DFT results

## ordered Mg0.25Zn0.75O (space group P3m1), -1.2% equibiaxial strain in (0001)
RPBE results
calculated E_gap: 1.45 eV
experiment: Mg0.25Zn0.75O (alloy, P63mc): band gap 3.83 eV (film, optical absorption)

## YNbO4 (space group P21)
DFT (PBEsol) results
calculated E_gap: 2.61 eV
experiment: YNbO4 (C2/c): band gap 4.1 eV (powder, absorption edge and luminescence excitation)

## Cd2Zn3Se2Te3 (space group R3m)
DFT (PBEsol) results
calculated E_gap: 0.27 eV

## Al2PCl2Br (space group P2/m), +3% shear deformation between [001] and [010]
LAK results
remark: doubtful: the cell may not be fully relaxed
calculated E_gap: 2.52 eV

## Al3PAs2 (space group I-4m2)
GW (G0W0@PBE) results
calculated E_gap: 2.13 eV

## Ta3NbCo8 (space group R3m), spins ferromagnetic
DFT (PBEsol) results
calculated E_gap: 0.00 eV

## ordered Sn0.125Si0.875 (space group Amm2), lattice fixed to that of GeSi7
vdW-DF-C09 results
calculated E_gap: 0.00 eV

## Sc2AlN3 (space group Immm)
GW (G0W0@PBE) results
calculated E_gap: 1.54 eV

## Na3CuI4 (space group P-43m)
DFT (PBE) results
calculated E_gap: 2.14 eV

## Si3As3N (space group P63/m), under biaxial strain of +3% in the (0001) plane, other dimensions fixed
mBJ results
calculated E_gap: 0.36 eV

## ordered Ge0.25Si0.75O2 (space group Cmmm), -1.5% equibiaxial strain in (001)
PBE+D3 results
calculated E_gap: 4.14 eV

## chalcopyrite MgGeAs2, lattice fixed to that of CdGeAs2
PBE0@PBE results
calculated E_gap: 1.88 eV